DFT results

Crystal & Space group & System & Functional & Remark & Result & experiment \\
\hline
Cs2 F1 N2 & C2/m & - & r2SCAN meta-GGA & - & E_f -1.3 eV atom⁻¹ & - \\
TaW7 & C2/m & - & GFN1-xTB (tight binding) & - & volume 17 Å³/atom & - \\
chalcopyrite CdSiAs2 & - & - & WC & - & theoretical smallest direct gap 0.538 eV & band gap 1.55 eV \\
Ga2 Mn1 O6 Sr2 & R-3m & P = 5 GPa & r2SCAN meta-GGA & - & maximum site-projected spin moment 2.980 Bohr magnetons & - \\
Co9 Mo1 Ta2 & R3m & - & r2SCAN meta-GGA & - & E_f 0.0 eV atom⁻¹ & - \\
O7 Si1 Sr3 Ti1 & I4mm & - & r2SCAN meta-GGA & doubtful & hole eff. mass (directional harmonic avg.) 5.083 m_0 & - \\
Pb3O4 & P42/mbc & +2% biaxial strain in the (100) plane & GGA-PBEsol & - & E_strained − E_unstrained 1.714 meV atom⁻¹; mean in-plane stress (negative in compression) 0.779 GPa & - \\
Cd1 Hg2 Te4 Zn1 & P-4m2 & - & PET-MAD-S 1.6+D3(BJ) (machine-learned potential) & without LO-TO splitting & highest-frequency Γ mode without LO–TO splitting 177 cm^-1 & - \\
Au3 Gd1 Li2 & P4/mmm & - & SevenNet-l3i5 (machine-learned potential) & - & E_f -0.6 eV atom⁻¹ & - \\
Fe2 Ga2 S5 & P-3m1 & - & BEEF-vdW & not the ground state & E_f -0.5 eV atom⁻¹ & - \\
CO2-III & Cmce & - & optB88-vdW & - & volume 14 Å³/atom & CO2 (Pa-3): volume 14.82 Å³/atom (150 K, diffraction) \\
Ta7 Ti1 & P4/mmm & [001] axis strained uniaxially by +2% & r2SCAN meta-GGA & - & average Poisson strain -0.779 % & - \\
Ni4Au2CuAgPb8 & C2/m & at 1 GPa & GGA-PBEsol & - & average DOS within approximately ±0.4 eV of the Fermi level 0.542 states/eV per atom & - \\
Ti8NiZn3 & P4/mmm & - & PET-OMat-S (machine-learned potential) & - & E_f -0.2 eV atom⁻¹ & - \\
AgZnAlSe3 & Cm & Cm order with 57% unlike pairs & GGA-PBEsol & - & maximum zone-centre vibrational frequency of the computational cell 372.3 cm^-1; ΔE relative to the Cm ordered structure (71% unlike pairs) 10.32 meV atom⁻¹ & - \\
MgHg5S6 & R32 & - & r2SCAN meta-GGA & doubtful & theoretical smallest direct gap 0.433 eV & - \\